First-principles data

1. HfZrO4 in Pc, interstitial O next to interstitial O, polar orthorhombic phase, Hf and Zr in alternate (001) planes, charge +1, spin 1/2, about C1 symmetry, nucleus: Hf with 8 O at 2.05 to 2.36 Å, 2.19 Å from the atom with the most spin: r2SCAN on HSE06 geometries (remark: this charge is never the stable one; the isotropic part lacks core polarization) isotropic ¹⁷⁷Hf hyperfine coupling a -9.17 MHz, axial ¹⁷⁷Hf hyperfine coupling b (A∥ = a + 2b) -0.39 MHz
2. LaZn4 in Cmcm, axes c < a < b: r2SCAN lattice constant a 6.282 Å, lattice constant b 10.215 Å, lattice constant c 6.030 Å [expt.: a = 6.34, b = 10.312, c = 6.122 Å (296 K, diffraction, on the paper's own axes)]
3. wurtzite aluminum nitride in P6₃mc, #186, Al self-interstitial, in the q = +1 charge state: r2SCAN (remark: such values missed their lab check, which had only other elements) initial-state Al 2p binding-energy shift from the perfect crystal (mean over 2 atoms 3.9 Å from the defect's centre) 0.78 eV
4. H solute at the Σ9(221)[11̄0] STGB in fcc Rh, replacing rhodium 1.0 Å from the grain-boundary plane, one solute atom for every 0.87 nm²: r2SCAN (remark: this method missed its lab check; the solute relaxes over 1 Å off that site) segregation energy from an interstitial site in bulk Rh (negative if bound) 0.97 eV
5. H₂O + F → HF + OH reaction with all species adsorbed on W(110): harmonic transition-state theory on RPBE//rev-vdW-DF2 (remark: a lower minimum lies just before the saddle) log10 of the forward rate constant in s⁻¹ (200 °C, per site at unit coverages) 7.4, log10 of the forward rate constant in s⁻¹ (300 °C, per site at unit coverages) 8.3, log10 of the forward rate constant in s⁻¹ (400 °C, per site at unit coverages) 8.9
6. the gas-phase dissociative electron attachment e⁻ + SiH(NEt2) → Si(NEt2) + H⁻: ωB97M-V//ωB97X-D3(BJ) (remark: not checked against measurements) thermochemical threshold energy at 0 K 2.51 eV
7. an isolated pair of neutral Na and Ca atoms, lowest electronic state found, relative to the separate atoms: scalar-relativistic PBE0 (remark: not checked against measurements) interaction energy (0.125 Å apart) 11006.5 eV, interaction energy (0.15 Å apart) 8044.3 eV, interaction energy (0.2 Å apart) 4652.6 eV, interaction energy (0.25 Å apart) 2915.7 eV, interaction energy (0.3 Å apart) 1959.5 eV, interaction energy (0.35 Å apart) 1398.6 eV
8. single gas-phase pair of neutral Cr and Cs atoms, lowest state found, E_int/Vnn, with Vnn the nuclear repulsion energy: scalar-relativistic r2SCAN (remark: not checked against measurements) screening function (1.3 Å apart) 0.00349, screening function (1.4 Å apart) 0.00255, screening function (1.5 Å apart) 0.00187, screening function (1.6 Å apart) 0.00138, screening function (1.8 Å apart) 0.000727, screening function (2 Å apart) 0.000380
9. single gas-phase pair of neutral N and Ne atoms, ΔE = E_pair − ΣE_atom, lowest electronic state identified: scalar-relativistic MP2 (remark: not checked against measurements) interaction energy (0.7 Å apart) 61.87 eV, interaction energy (0.8 Å apart) 36.53 eV, interaction energy (0.9 Å apart) 22.76 eV, interaction energy (1 Å apart) 15.09 eV, interaction energy (1.1 Å apart) 10.66 eV, interaction energy (1.2 Å apart) 7.993 eV
10. hybrid organosilica glass (SiCOH) with CH₂ substituted for one in four bridging oxygens (simulation cell Si₃₂C₁₆O₄₈H₃₂), one NO molecule, diffusion bottleneck of a single cell, in an Si7O7 ring, centered 2.4 Å from the closest atom of the guest-free glass, closest contact d(N–O) = 2.57 Å: transition-state theory on r2SCAN+rVV10 (remark: not checked against measurements; the glass is a bond-switching model; the search can miss sites where the gas takes an electron or reacts; uncertain by an order of magnitude or more; a real film may be far more permeable) log10 of the permeability in mol/(m s Pa) (that cell's, dilute gas, 25 °C) -19.6, log10 of the permeability in mol/(m s Pa) (that cell's, dilute gas, 200 °C) -18.0, log10 of the permeability in mol/(m s Pa) (that cell's, dilute gas, 400 °C) -17.1
11. aqueous cleavage of the Si-O bond of Si(OH)3-OPO(OH)2 (a cluster model of phosphosilicate glass) by HF with H3O⁺, 1 M pre-complexed etchant, +3 explicit H2O, associative route: LC-ωPBE-D3(BJ)/SMD//B3LYP-D4 (remark: this method missed its lab check) Gibbs energy of the reactant complex relative to the separated reactants (25 °C) 4.0 kJ/mol, Gibbs energy of the first transition state relative to the separated reactants (Si-F forms and 2 H transfers, 25 °C) 34.6 kJ/mol, Gibbs energy of the first intermediate relative to the separated reactants (adduct, 25 °C) -15.4 kJ/mol, Gibbs energy of the second transition state relative to the separated reactants (H transfer, 25 °C) -3.3 kJ/mol, Gibbs energy of the second intermediate relative to the separated reactants (adduct, 25 °C) -9.3 kJ/mol, Gibbs energy of the third transition state relative to the separated reactants (Si-O breaks, 25 °C) 4.1 kJ/mol
12. hexagonal NdLuO₃ with 4H stacking, stress-free P1 structure: r2SCAN+rVV10 (remark: not checked against measurements; the 4H hexagonal cell is probably only metastable; the 4H hexagonal cell is partly reconstructed; the 4H hexagonal cell's phonons weren't tested) shortest lattice constant 5.813 Å, middle lattice constant 5.821 Å, longest lattice constant 10.564 Å, volume per formula unit 77.71 Å³, largest displacement from an ideal site 2.35 Å
13. the reaction Al(EtCp)I* → AlI* + (EtCp)* on Al/Ni-terminated NiAl(110): harmonic transition-state theory on RPBE//rev-vdW-DF2 log10 of the forward rate constant in s⁻¹ (200 °C) 4.9, log10 of the forward rate constant in s⁻¹ (300 °C) 6.2, log10 of the forward rate constant in s⁻¹ (400 °C) 7.1, log10 of the backward rate constant in s⁻¹ (300 °C, per site at unit coverages) 10.3
14. gaseous ReBr3, name: rhenium tribromide: ωB97X-D3(BJ) zero-point energy 0.062 eV
15. crystalline YF₃ in Pnma, etch reaction YF3(s) + C2H6(g) → YF2(C2H5)(g) + HF(g): HSE06-D3(BJ)//r2SCAN+rVV10 (remark: only r2SCAN+rVV10 has a lab check's verdict) overall reaction energy per atom removed 7.10 eV
16. gaseous MoCp2(OMe)2, name: bis(cyclopentadienyl)dimethoxomolybdenum: binary-encounter-Bethe (BEB) theory on Hartree-Fock orbitals with an ωB97M-V threshold (remark: not checked against measurements; Hartree-Fock's electronic state may differ from DFT's) total electron-impact ionization cross section at 50 eV 33.2 Å², total electron-impact ionization cross section at 70 eV 35.5 Å², total electron-impact ionization cross section at 100 eV 34.9 Å², total electron-impact ionization cross section at 200 eV 28.1 Å², total electron-impact ionization cross section at 500 eV 16.7 Å², total electron-impact ionization cross section at 1000 eV 10.2 Å²
17. amorphous In-Ga-Zn oxide (In:Ga:Zn = 1:1:4), O atom (bonded to 1 In and 3 Zn; 3.35 Å from the defect) at an O vacancy holding one H (charge -1; as H on metal; the missing O was bonded to 1 Ga and 3 Zn; nearest metals Ga at 1.7 Å, Zn at 2.0 Å, Zn at 2.5 Å, Zn at 2.6 Å and Zn at 3.3 Å): r2SCAN (remark: such values missed their lab check; a learned potential made the glass; it may ionize in a larger cell; metals trap two of the electrons, and in HSE06 such forms are almost never as stable as charge +1; includes a lasting rearrangement of the glass) quadrupole coupling C_Q of ¹⁷O 4.33 MHz, field-gradient asymmetry η 0.69
18. Ga-Zn-O in the amorphous phase (Ga:Zn at. ratio 1:1), Ga atom (neighbours O at 1.81, 1.83, 1.85 and 1.86 Å; nearest metal Zn at 3.05 Å; 4.11 Å from the defect) at an O vacancy (charge +1; the missing O was bonded to 2 Ga and 1 Zn; nearest metals Ga at 1.9 Å, Zn at 2.2 Å, Ga at 2.9 Å, Ga at 3.0 Å and Ga at 3.6 Å): HSE06 on r2SCAN geometries (remark: not checked against measurements; a learned potential made the glass; this method's Ga and In couplings were 30 to 70% too small in two measured radicals; the isotropic part lacks core polarization; this form is never the stable one in HSE06) isotropic ⁶⁹Ga hyperfine coupling -21.2 MHz, principal ⁶⁹Ga hyperfine value (smallest in size) -20.3 MHz, principal ⁶⁹Ga hyperfine value (middle in size) -21.3 MHz, principal ⁶⁹Ga hyperfine value (largest in size) -21.9 MHz
19. 4H-silicon carbide, Co replacing Si, Si_h site, net magnetic moment 4 μB when the charge is -1 and 3 μB when it is -2: DD-r2SCAN (remark: the spin is unsure; such values missed their lab check) relaxation energy (charge -1, from the geometry of charge -2) 0.26 eV, Huang Rhys factor (charge -1, from the geometry of charge -2) 3.0, effective phonon energy (charge -1, along the -1/-2 configuration coordinate) 77 meV, relaxation energy (charge -2, from the geometry of charge -1) 0.26 eV, Huang Rhys factor (charge -2, from the geometry of charge -1) 3.0, effective phonon energy (charge -2, along the -1/-2 configuration coordinate) 78 meV
20. NiAl(110)/SiO₂(0001) coincidence interface (α-quartz, O-terminated), Mn on Ni site, 1 solute per 1.74 nm², 15:8 surface unit cell match, twist angle 30°, SiO₂ strain 2.9% and 0.8%: RPBE (remark: the same calculation in r2SCAN missed its lab check; an idealized interface, with no sites tried inside the SiO2; the partner has distorted; the conductor would break within itself first; the fracture surfaces are metastable; the bare oxygen-rich face may have a lower form) Rice-Wang change in the work of separation per solute atom (negative if embrittling) (solute on the NiAl fracture surface) -0.32 eV
21. the gas-phase dissociative electron attachment e⁻ + AlF3(SMe2) → AlF3⁻ + Me2S: r2SCAN-D4//ωB97X-D3(BJ) (remark: not checked against measurements) thermochemical threshold energy at 0 K 0.29 eV
22. zircon-type hafnium silicate, defect pair of a missing O atom and a H interstitial, charge 0, spin 1/2, about Cs symmetry, nucleus: O with 1 Si at 1.62 Å and 2 Hf at 2.10 to 2.24 Å, 4.41 Å from the atom with the most spin, mean of 2 alike: PBEsol on HSE06 geometries (remark: this charge is never the stable one) isotropic ¹⁷O hyperfine coupling a -24.0 MHz, axial ¹⁷O hyperfine coupling b (A∥ = a + 2b) -2.42 MHz, quadrupole coupling eQVzz/h of ¹⁷O 2.35 MHz, net spin on the atom (in its Voronoi cell) 0.018 electrons
23. single gas-phase pair of neutral Cl and Ir atoms, ΔE = E_pair − ΣE_atom, lowest electronic state identified: scalar-relativistic r2SCAN (remark: not checked against measurements) interaction energy (0.7 Å apart) 585.0 eV, interaction energy (0.8 Å apart) 352.8 eV, interaction energy (0.9 Å apart) 213.6 eV
24. perovskite SrTiO3 with 1 Zr for Ti in 4 formula units, (001) film clamped to the lattice of SrVO3, space group P4, pseudocubic axes a ≤ b, single domain at 0 K and fixed strain: PBEsol (remark: the same calculation in r2SCAN+rVV10 missed its lab check; for one orientation of the dopants; the cell is polar, so this may be a frozen ferroelectric's response; omits the quantum motion that keeps real SrTiO3 non-polar) mean static permittivity 58.3, static permittivity normal to the film 43.5, static permittivity along a 65.7, static permittivity along b 65.7, static permittivity along c 43.5